DFT results

ZnSnO3 (Pnc2), (010) surface, 15.6 Å film
functional: r²SCAN
calculated band gap: 1.4 eV
measured: bulk ZnSnO3 (R-3): band gap 3.7 eV (powder, optical absorption)

monoclinic AuScBaSe3(010) (P21/m), film 6.1 angstroms in thickness
functional: LDA
ionization potential: 4.7 eV